{"compound": "AuGa3", "space_group": "Pm-3n", "system": "at 5 GPa", "method": "DFT-PBEsol", "calculated bandgap energy [eV]": 0.0}
{"compound": "alpha-cristobalite GeO2", "system": "+2.4% biaxial strain in (001), no Poisson relaxation", "expt.": "unstrained GeO2 (rutile-type, P42/mnm): highest zone-centre phonon 873 cm⁻¹ (300 K, micro-Raman spectroscopy)", "method": "PET-OMat-S (machine-learned potential)", "remark": "without LO-TO splitting", "highest Γ-point phonon frequency [cm^-1]": 895}
{"compound": "Ni", "expt.": "bulk modulus 190 GPa (adiabatic)", "method": "DFT-PBE", "incompressibility [GPa]": 199}
{"compound": "CdCl2-type CoCl2", "space_group": "R-3m, No. 166", "system": "+1.6% axial strain along [11-20] at fixed cross-section", "method": "rVV10", "remark": "without LO-TO splitting", "highest Γ-point phonon frequency [cm^-1]": 245}
{"compound": "SiSeH2", "space_group": "P4/mmm, No. 123", "system": "cell parameters taken from SiTeH2", "method": "rev-vdW-DF2", "wavenumber of the lowest-lying optical phonon at the Brillouin zone centre (negative if imaginary) [cm^-1]": -285.8}
{"compound": "Co3NiSi4", "space_group": "R3, No. 146", "system": "+1.5% strain applied along the [1-100] axis", "method": "DFT-PBE", "density of states N(E) averaged over approximately E_F ± 0.2 eV [states/eV per atom]": 0.402, "ΔE vs. the undeformed cell [meV atom⁻¹]": 2.063, "uniaxial stress σ (positive in tension) [GPa]": 4.002}
{"compound": "CaBe2CS", "space_group": "P3m1", "system": "+1.2% biaxial strain in the (0001) plane", "method": "DFT-PBE", "remark": "without LO-TO splitting", "highest Γ-point phonon frequency [cm^-1]": 842}
{"compound": "orthorhombic NiGe", "space_group": "Pnma", "system": "+4.5% shear strain between [001] and [100]", "method": "DFT-PBEsol", "density of states N(E) averaged over approximately E_F ± 0.2 eV [states/eV per atom]": 0.303, "ΔE vs. the undeformed cell [meV atom⁻¹]": 9.842, "τ [GPa]": 5.273}
{"compound": "RbIn3Se2", "space_group": "P6/mmm", "method": "DFT-PBE", "density of states N(E) averaged over approximately E_F ± 0.2 eV [states/eV per atom]": 0.352}
{"compound": "NiClI", "space_group": "R3m", "method": "PET-OMat-S+D3(BJ) (machine-learned potential)", "shear modulus (VRH average) [GPa]": 22.95, "Young's modulus (Voigt–Reuss–Hill average) [GPa]": 59.04, "C11 [GPa]": 101.7, "C12 [GPa]": 34.33, "C13 [GPa]": 15.97, "C33 [GPa]": 83.52}
{"compound": "double perovskite Ba2NiMoO6", "method": "PBE+U", "formation enthalpy [eV/atom]": -2.5}
{"compound": "Pb4S3Se", "space_group": "R-3m, No. 166", "method": "PW91", "calculated smallest direct gap [eV]": 0.551}
{"compound": "SnSi3O8", "space_group": "P3, No. 143", "system": "+3% (0001) biaxial strain", "method": "DFT-r2SCAN", "remark": "doubtful", "directionally averaged hole effective mass (harmonic mean) [m_0]": 1.624}
{"compound": "alpha-Li3N", "system": "-1% strain applied along the [0001] axis", "expt.": "unstrained Li3N (P6/mmm): refractive index 2.12 (at 589 nm)", "method": "DFT-PBEsol", "wavenumber of the lowest-lying optical phonon at the Brillouin zone centre (negative if imaginary) [cm^-1]": -90.59, "ε_∞ (isotropic average)": 5.969, "long-wavelength refractive index n_∞ averaged over polarisation directions": 2.443}
{"compound": "Ga2PAs", "space_group": "P3m1, No. 156", "system": "-3% biaxial strain in (10-10), no Poisson relaxation", "expt.": "unstrained Ga2PAs (alloy, F-43m): band gap 2.0 eV (300 K)", "method": "DFT-PBEsol", "calculated bandgap energy [eV]": 0.7}
{"compound": "Y2ScAlO6", "space_group": "P-6m2, No. 187", "method": "B3LYP", "calculated bandgap energy [eV]": 5.1}